Simulation summary

DFT (r2SCAN) predicts that Ti3W (Cmcm, No. 63) has a volume of 16.5 Å³ per atom. As measured, Fe (Fm-3m) at ambient pressure has a volume of 11.58 Å³/atom (diffraction). MEAM (force field) predicts that Fe (Fm-3m, No. 225) (pressure: 2.5 GPa) has a volume of 11.6 Å³ per atom. DFT (r2SCAN) gives Cs2NiF6 (Fm-3m, No. 225) a volume of 19.4 Å³ per atom. PET-OMat-S (machine-learned potential) gives InAl3NSb3 (R3m, No. 160) a volume of 25.2 Å³ per atom. rVV10 predicts that TiSn3Te4S4 (P2/m, No. 10) has a volume of 27.6 Å³ per atom. SevenNet-0 (machine-learned potential) predicts that Ge4As3P (I4mm, No. 107) has a volume of 20.8 Å³ per atom. BEEF-vdW gives W3Rh (Fm-3m, No. 225) a volume of 15.9 Å³ per atom. Experiment gives GaSe (P63/mmc) a volume of 24.24 Å³/atom (diffraction). r2SCAN+D3(BJ) gives beta-GaSe (P6_3/mmc, No. 194) a volume of 24.5 Å³ per atom. DFT (r2SCAN) predicts that TiNbAu (P4/nmm, No. 129) (pressure: 8 GPa) has a volume of 16.5 Å³ per atom. GFN1-xTB (tight binding) gives Sn2GeSi (R3m) (+3% biaxial strain in the (0001) plane) a volume of 28.8 Å³ per atom. hybrid DFT (HSE06) gives LaCuSi3 (Fmm2, No. 42) a volume of 17.8 Å³ per atom. hybrid DFT (HSE06) predicts that SrMgCdInSn (C2, No. 5) has a volume of 27.8 Å³ per atom. Experimentally, unstrained Sn (Fd-3m) has a volume of 34.19 Å³/atom (diffraction). GFN1-xTB (tight binding) gives α-Sn (Fd-3m, No. 227) (+3% equibiaxial strain in (001)) a volume of 35.0 Å³ per atom. DFT-PBEsol predicts that YZrSnC (P-6m2, No. 187) has a volume of 19.4 Å³ per atom. PET-OMat-S (machine-learned potential) predicts that L21 ZrRu2Sn has a volume of 16.9 Å³ per atom. r2SCAN+D3(BJ) predicts that In2GaPAs2 (Cm, No. 8) has a volume of 25.3 Å³ per atom. DFT-PBEsol predicts that FeBe3 (P4/mmm) (+0.8% uniaxial strain along [110]) (remark: not the ground state) has a volume of 8.3 Å³ per atom. HSEsol predicts that Ca2Al2In (Immm, No. 71) has a volume of 25.5 Å³ per atom. HSE06+D3(BJ) predicts that PtSSe (P3m1, No. 156) (remark: doubtful: it relaxed to a cell whose proportions differ from the given one's by over 8%) has a volume of 17.9 Å³ per atom. r2SCAN+SOC predicts that Cu2Ag (P4/nmm, No. 129) has a volume of 14.0 Å³ per atom. vdW-DF3-opt1 gives Cs2MgPbCl6 (Fm-3m, No. 225) a volume of 29.7 Å³ per atom. DFT (r2SCAN) gives NaBiF4 (P4/mmm, No. 123) a volume of 14.1 Å³ per atom. r2SCAN+D3(BJ)-ATM gives ZrTi2N3 (R32) a volume of 10.3 Å³ per atom. r2SCAN+D3(BJ) predicts that PdSiS4 (P-1, No. 2) has a volume of 18.5 Å³ per atom.